AgCuLi4Sb2 in R3m, #160 | r²SCAN (remark: doubtful: it includes the strain energy of another functional's geometry) | E_f -0.48 eV atom⁻¹
PtNiGeSi in P4mm, +1.5% biaxial strain in the (010) plane | PBE | computed E_g 0.00 eV
Co2FeSn3 in Cmmm, #65, [100] axis strained uniaxially by -0.5% | PBEsol | D(E) averaged from about 0.2 eV below to about 0.2 eV above E_F 1.041 states/eV per atom | spin polarization P close to the Fermi level -60.63 % | largest local spin magnetic moment μ_spin 1.409 μ_B | E_strain 0.254 meV/atom | applied uniaxial stress (σ > 0 for tension) -0.944 GPa
ordered Ga0.5Al0.5Bi in P-4m2, #115, [100]–[001] shear strain: +4.5% | PBE | E_strain 5.023 meV/atom | shear component of the stress tensor 1.134 GPa
ErNiSi3 in Cmmm, #65 | PBE | lattice parameter along the a axis 3.909 Å | unit cell dimension b 20.99 Å | lattice constant c 3.934 Å; vs experiment: a = 3.915, b = 20.948, c = 3.931 Å (295 K, diffraction, on the paper's own axes)
MoSeTe in P-6m2, +2.25% uniaxial strain along [1-100], other dimensions held | PBE+D3(BJ) | average nearest-neighbor distance ⟨d_NN⟩ 2.624 Å | shortest bond length from Se to its first coordination sphere 2.553 Å | largest Se–ligand distance in the first coordination shell 2.568 Å
PtS4Zr in P2/c, #13, external pressure of 2 GPa | PBE+D3(BJ) | electron band mass 1.04 m0
AsMg2Te2 in P63/mmc, #194, external pressure of 3 GPa | PBEsol | D(E) averaged from about 0.2 eV below to about 0.2 eV above E_F 0.645 states/eV per atom
Ge5Si7 in P3m1, #156, -1.5% biaxial strain in (10-10), no Poisson relaxation | GFN1-xTB (tight binding) | E_strain 6.376 meV/atom | average in-plane stress (tensile positive) -3.066 GPa
antifluorite Cl6K2Pt in Fm-3m, #225 | PBEsol | lattice parameter along the a axis 9.712 Å | density 3.524 g/cc | average nearest-neighbor distance ⟨d_NN⟩ 2.564 Å; vs experiment: a = 9.752 Å (295 K, diffraction), density = 3.499 g/cm³ (cubic, 297 K)
Ga2IN in P-6m2, #187 | r2SCAN+rVV10 | lattice parameter along the a axis 3.268 Å | lattice constant c 18.52 Å | density 5.437 g/cc | average nearest-neighbor distance ⟨d_NN⟩ 2.409 Å
Hf2O8SiZr in Pmm2, #25 | PBE | V/N 10.9 Å³/atom